Computed values

At the HSE06 level, MgO (No. 221) (at 16 GPa) shows an atomic volume of 8.3 Å³/atom. As measured, MgO (Fm-3m) at ambient pressure has a volume of 9.34 Å³/atom (296 K, diffraction).